DFT results

As measured, Re (P63/mmc) has a volume of 14.71 Å³/atom (diffraction). According to r2SCAN, bcc Re has an atomic volume of 14.8 A^3/atom.

According to PBEsol, NaCl-type SrS (+3% shear strain between [001] and [110]) has a reciprocal of the direction-averaged inverse hole effective mass of 0.554 mₑ, a Voigt–Reuss–Hill shear modulus of 34.57 GPa, a VRH Young's modulus of 85.26 GPa, a strain energy E$_s$ of 1.956 meV/atom and a shear stress τ of 0.786 GPa.

Experiment gives Tl (P63/mmc) a volume of 28.57 Å³/atom (297 K, diffraction). According to r2SCAN, Tl [P63/mmc] has an atomic volume of 30.2 A^3/atom.

In experiments on BP (zincblende, F-43m), the electron mass is 0.67 m_e (300 K). At the WC level, wurtzite BP shows an average electron effective mass of 0.34 mₑ.

According to PBEsol, rhombohedral Al$_4$C$_3$ (at 20 GPa) has a Debye temperature (elastic) of 952.4 K.

According to PBEsol, cubic ZrHf$_3$N$_4$ [Pm$\bar{3}$m] has a B$_0$ of 282 GPa.

At the r2SCAN level, tetragonal HfNbN [P4/nmm] shows an elastic stiffness c33 of 407.7 GPa, an elastic stiffness c44 of 117.4 GPa, a ħω_p (directional average) of 4.565 eV, a basal-plane Drude plasma energy ħω_p of 4.707 eV, a Drude ħω_p (c-axis component) of 4.266 eV and a product of resistivity and electron mean free path, averaged over directions of 12.44 10⁻¹⁶ Ω m².

At the r2SCAN level, tetragonal Zr$_2$Ni [I4/mcm] shows a density of electronic states g(E) within roughly 0.2 eV on either side of the Fermi level of 0.933 states/eV per atom, a ħω_p (directional average) of 3.070 eV, a basal-plane Drude plasma energy ħω_p of 3.280 eV, a Drude ħω_p (c-axis component) of 2.600 eV, a product of resistivity and electron mean free path, averaged over directions of 14.47 10⁻¹⁶ Ω m² and an in-plane ρλ product of 13.35 10⁻¹⁶ Ω m².

Measurements on RuAl (Pm-3m) find a resistivity of 14.3 μΩ cm (polycrystal, 300 K, van der Pauw). According to r2SCAN, B2 RuAl [Pm-3m] has a room-temperature resistivity of 6.9 uOhm cm.

In the lab, KH (Fm-3m) shows a volume of 23.15 Å³/atom (diffraction). According to PBE, cubic KH [Fm$\bar{3}$m] has an atomic volume of 22.7 A^3/atom.

Experimentally, GaAs (F-43m) has a volume of 22.59 Å³/atom (diffraction). According to GFN1-xTB (tight binding), zinc-blende GaAs [F-43m] has an atomic volume of 24.1 A^3/atom.

When ZrNiSn (F-43m) is measured, the Poisson's ratio is 0.262 (half-Heusler, polycrystal, PECS sintered) and the Debye temperature is 398 K (from elastic constants, speeds of sound). At the PET-OMAD-S (machine-learned potential) level, ZrNiSn half-Heusler shows a Poisson's ratio from the Hill-averaged bulk and shear moduli of 0.266, a polycrystalline P-wave velocity of 5.225 km/s, a v$_t$ (polycrystal) of 2.950 km/s and a Debye temperature (elastic) of 368.6 K.